{"compound": "VTeSe", "system": "two-dimensional crystal", "method": "LDA", "remark": "without LO-TO splitting", "highest phonon wavenumber at q = 0 (without LO–TO splitting) [cm^-1]": 331}
{"compound": "NbCuP2", "space_group": "R-3m", "method": "PET-MAD-S 1.6 (machine-learned potential)", "remark": "doubtful: it relaxed to a cell whose proportions differ from the given one's by over 8%; without LO-TO splitting", "highest phonon wavenumber at q = 0 (without LO–TO splitting) [cm^-1]": 346}
{"compound": "Ga4NP3", "space_group": "P-4m2", "system": "+4.5% [100]/[001] shear strain", "method": "PBE", "remark": "without LO-TO splitting", "highest phonon wavenumber at q = 0 (without LO–TO splitting) [cm^-1]": 457}
{"compound": "BiSbSeTe2", "space_group": "R3m", "system": "3 GPa", "method": "PBE+D3(BJ)", "remark": "without LO-TO splitting", "highest phonon wavenumber at q = 0 (without LO–TO splitting) [cm^-1]": 178}
{"compound": "tetragonal WO3", "space_group": "P4/nmm", "system": "+2.25% strain along [001], no Poisson relaxation", "method": "PET-OMat-S (machine-learned potential)", "remark": "without LO-TO splitting", "highest phonon wavenumber at q = 0 (without LO–TO splitting) [cm^-1]": 972}
{"compound": "NiPtCo6", "space_group": "P-6m2", "method": "PET-OMat-S (machine-learned potential)", "remark": "without LO-TO splitting", "highest phonon wavenumber at q = 0 (without LO–TO splitting) [cm^-1]": 269}
{"compound": "Ni6CoMn", "space_group": "P4/mmm", "method": "PET-OMat-S (machine-learned potential)", "remark": "without LO-TO splitting", "highest phonon wavenumber at q = 0 (without LO–TO splitting) [cm^-1]": 279}
{"compound": "InLuLi2O4", "space_group": "I-4m2", "system": "in the Li2ScInO4 lattice", "method": "PBEsol", "remark": "without LO-TO splitting", "highest phonon wavenumber at q = 0 (without LO–TO splitting) [cm^-1]": 599}
{"compound": "fluorite-type CuAl2", "space_group": "Fm-3m", "method": "LDA", "remark": "without LO-TO splitting", "highest phonon wavenumber at q = 0 (without LO–TO splitting) [cm^-1]": 288}
{"compound": "RuVSi", "space_group": "P-62m", "method": "PET-OMat-S (machine-learned potential)", "remark": "without LO-TO splitting", "highest phonon wavenumber at q = 0 (without LO–TO splitting) [cm^-1]": 472}
{"compound": "K3NaCr2O8", "space_group": "P-3m1", "method": "PET-OMAD-S (machine-learned potential)", "remark": "without LO-TO splitting", "highest phonon wavenumber at q = 0 (without LO–TO splitting) [cm^-1]": 969, "observed": "highest zone-centre phonon = 943.5 cm⁻¹ (powder, 297 K, infrared absorption)"}
{"compound": "ordered Sc0.5In0.5N", "space_group": "P4/mmm", "system": "under uniaxial strain of -0.5% in the [110] direction", "method": "PBEsol", "remark": "without LO-TO splitting", "highest phonon wavenumber at q = 0 (without LO–TO splitting) [cm^-1]": 505}
{"compound": "rock-salt SrS", "space_group": "Fm-3m", "system": "under uniaxial strain of +2% in the [001] direction", "method": "r2SCAN", "remark": "without LO-TO splitting", "highest phonon wavenumber at q = 0 (without LO–TO splitting) [cm^-1]": 190, "observed": "unstrained SrS (Fm-3m): zone-centre TO phonon = 185 cm⁻¹"}
{"compound": "ordered MoS1.75Se0.25", "space_group": "Cm", "method": "MACE-MPA-0+D3(BJ) (machine-learned potential)", "remark": "without LO-TO splitting", "highest phonon wavenumber at q = 0 (without LO–TO splitting) [cm^-1]": 484}
{"compound": "hcp Ag", "system": "under biaxial strain of +3% in the (0001) plane", "method": "GFN1-xTB (tight binding)", "remark": "without LO-TO splitting", "highest phonon wavenumber at q = 0 (without LO–TO splitting) [cm^-1]": 173}
{"compound": "alpha-AlLiO2", "space_group": "R-3m", "method": "MACE-MPA-0 (machine-learned potential)", "remark": "without LO-TO splitting", "highest phonon wavenumber at q = 0 (without LO–TO splitting) [cm^-1]": 695}
{"compound": "ordered HfGe0.5Si0.5O4", "space_group": "I-4", "method": "MACE-MPA-0 (machine-learned potential)", "remark": "without LO-TO splitting", "highest phonon wavenumber at q = 0 (without LO–TO splitting) [cm^-1]": 805}
{"compound": "L12 Cu3Au", "space_group": "Pm-3m", "system": "in the PdCu3 lattice", "method": "PBE", "remark": "without LO-TO splitting", "highest phonon wavenumber at q = 0 (without LO–TO splitting) [cm^-1]": 231}
{"compound": "ordered Cd0.5Hg0.5Te", "space_group": "P-4m2", "method": "PET-MAD-S 1.6 (machine-learned potential)", "remark": "without LO-TO splitting", "highest phonon wavenumber at q = 0 (without LO–TO splitting) [cm^-1]": 142}
{"compound": "FeSe", "system": "sheet", "method": "r2SCAN", "remark": "doubtful; without LO-TO splitting", "highest phonon wavenumber at q = 0 (without LO–TO splitting) [cm^-1]": 339}
{"compound": "ordered Rb0.5Li0.5BiO3", "space_group": "R32", "method": "SevenNet-0+D3(BJ) (machine-learned potential)", "remark": "without LO-TO splitting", "highest phonon wavenumber at q = 0 (without LO–TO splitting) [cm^-1]": 613}
{"compound": "ZrSi7C8", "space_group": "P3m1", "method": "LDA", "remark": "without LO-TO splitting", "highest phonon wavenumber at q = 0 (without LO–TO splitting) [cm^-1]": 920}
{"compound": "AlIn2P2As", "space_group": "P3m1", "method": "PBEsol", "remark": "without LO-TO splitting", "highest phonon wavenumber at q = 0 (without LO–TO splitting) [cm^-1]": 370}
{"compound": "InTe", "space_group": "R3m", "method": "MACE-MPA-0+D3(BJ) (machine-learned potential)", "remark": "without LO-TO splitting", "highest phonon wavenumber at q = 0 (without LO–TO splitting) [cm^-1]": 196}